Calculations on O4 V3 (I4₁md, no. 109) (element: V) with PBEsol+U+V yield a mean U by linear response of 6.21 eV, a mean V to the ligands by linear response of 1.17 eV and a d share of the valence-band top by PBEsol+U+V of 85 %.
With derived from VASP (r2SCAN) and from the RPA on formation and cohesion (on r2SCAN's orbitals), we obtain for F7 Ni1 Sc1 (Imma, no. 74) a disagreement between the RPA's formation energy and the functional's of 0.21 eV per atom.
Calculations on Ag2 Pt1 S4 Zn1 (R-3m, no. 166) with r2SCAN+rVV10 yield a density of 7.24 g/cm³, an energy above competing phases of 189 meV/atom, a cohesive energy of 3.57 eV/atom and a states at Fermi level of 0.45 per eV per atom.
With DFT (r2SCAN), we obtain for SrCaRu2Os2As4 (C222) a density of 8.77 g/cm³, an energy above competing phases of 127 meV/atom, a cohesive energy of 4.98 eV/atom and a states at Fermi level of 0.34 per eV per atom.
With r2SCAN+rVV10, we obtain for In3 Sc1 Se6 (I4₁/amd, no. 141) a volume of 26.8 Å³/atom.
Calculations on As1 Mg1 Na1 (P4/nmm, no. 129) with DFT (r2SCAN) yield a net magnetic moment of 0.00 μB/atom.
With r2SCAN+U, we obtain for Cu1 F5 Mo1 (P-1, no. 2) a net magnetic moment of 0.29 μB/atom.
Calculations on NaWSi2 (C2/m) with DFT (r2SCAN) yield a volume of 18.6 Å³/atom.
Calculations on Zr3FeC (Cmcm) with DFT (r2SCAN) yield a shear modulus of 72 GPa and a Young's modulus of 181 GPa.
Calculations on a (110)-oriented surface of Ca2 O7 Ru2 (Fd-3m, no. 227) with DFT (r2SCAN) yield an ionization energy of 5.14 eV.
With r2SCAN+rVV10, we obtain for Cu1 O4 Ru1 (P2/c, no. 13) a largest atomic moment of 1.02 μB, a magnetisation of 0.20 T and a size of the spin polarisation at Fermi level of 99 %.
With DFT (PBEsol), we obtain for LiZr10CoPd10Pb10 (C222) (remark: the magnetic order is undecided) a net magnetic moment of 0.00 μB/atom.
Calculations on cubic trizirconium tetranitride with DFT (r2SCAN) yield a shear modulus of 110.1 GPa and a Young's modulus of 278 GPa. Experimentally, Zr3N4 (Pnma) has a Young's modulus of 171.5 GPa (film, mean of five paired hardness and modulus readings).
With r2SCAN+U, we obtain for Ba1 Cu2 F12 Ni2 (Pn-3, no. 201) a volume of 13.8 Å³/atom.
Calculations on MoCoB (Pnma) with DFT (r2SCAN) yield a bulk modulus of 329 GPa.
With hybrid DFT (HSE06), we obtain for Au5 Bi4 Cs5 Hg1 (P2/m, no. 10) a calculated band gap of 1.38 eV.